First-principles data

CuHf2N in Cmcm was studied in GGA-PBEsol, where its formation enthalpy equals -1.05 eV/atom.
Within DD-RSH-CAM with spin-orbit coupling, Be3SrO4 in P-62c is found to have a computed bandgap of 7.71 eV.
HgCsSbSe3 in Cmc21 was studied in r²SCAN+rVV10, where its net magnetic moment μ equals 0.00 Bohr magnetons per atom.
alpha-SnO in P4/nmm was studied in r²SCAN, where its average volume per atom equals 17.9 Å^3/atom. Experimentally, SnO (P4/nmm) has a volume of 17.48 Å³/atom (diffraction).
Within r²SCAN, Ir3CeSi2 in Imma is found to have a formation enthalpy of -1.02 eV/atom.
Within r²SCAN, Sb3AsSe6 in R3 is found to have a volumetric mass density of 4.44 g cm⁻³, an E_compound − E_competing phases of 42 meV per atom and a cohesive energy of the solid of 2.78 eV/atom.
Within r²SCAN+rVV10, a (010)-oriented HgAg2SiSe3S surface in Pmn21 is found to have an IP of 5.43 eV.
a (120)-oriented Fe2YBaO5 surface in Pmma was studied in r²SCAN, where its surface formation energy equals 0.95 J/m2.
A sodium atom occupying a calcium lattice site in Ga2Ca2O5 in Ima2 was studied in r²SCAN, against HSE06's band edges, where its defect acceptor level above the valence band edge equals 0.80 eV and its deepest defect energy level (above the VBM or below the CBM, whichever is closer) equals 0.80 eV.
a (11-20)-oriented Bi3CuLa5 surface in P63/mcm was studied in r²SCAN, where its work function equals 3.34 eV.
3R-niobium disulfide in R3m (scheme: MBD-FI, parts: layers) was studied in HSE06+MBD-FI (on r²SCAN+rVV10's structures), where its E_exf (HSE06+MBD-FI) equals 21.7 meV/Å².
Mn4ZnSr7Sb4O24 in P1 was studied in HSE06, where its average volume per atom equals 12.4 Å^3/atom.
Within r²SCAN+rVV10, Sn2Cu2Sr in C2/m is found to have a formation enthalpy of -0.39 eV/atom.
Ag32RhY31 in Im-3m was studied in LDA, where its average volume per atom equals 21.9 Å^3/atom.
a (0001)-oriented Nb2Ba4O9 surface in P63/m was studied in r²SCAN (remark: may be polar), where its surface formation energy equals 1.27 J/m2.
orthorhombic calcium hafnate was studied in r²SCAN (remark: no self-trapped carrier was found), where its stabilization energy due to electron self-trapping equals 0.00 eV.